Formula, Symmetry, expt., Method, Result
Sr2ZnSb2, Cmc21, "Sr2ZnSb2 (P63/mmc): longitudinal speed of sound = 3.767 km/s (polycrystal, 295 K, ultrasonic pulse), transverse speed of sound = 2.174 km/s (polycrystal, 295 K, ultrasonic pulse)", DFT (PBEsol), shear modulus (Hill average) 20.45 GPa; Young's modulus (Hill average) 51.74 GPa; Poisson's ratio (Hill average) 0.265; longitudinal speed of sound in a polycrystal 3.520 km/s; transverse speed of sound in a polycrystal 1.991 km/s
CaGdPTe, R3m, -, HSE06 hybrid DFT, hole mass (harmonic mean over directions) 0.253 m_e; largest spin moment on one atom 6.887 μB